DFT results

Q: What does DFT (LDA) give for WMoSe4 (P-6m2)?
A: The calculated band gap is 0.8 eV.
In the lab, Mo0.5W0.5Se2 (monolayer, P63/mmc) shows an optical gap of 1.65 eV (monolayer, 12 K, photoluminescence).

Q: What does DFT (PBE) give for ScZn₂ (I4₁/amd) (remark: doubtful)?
A: The cell length c is 23.14 Å.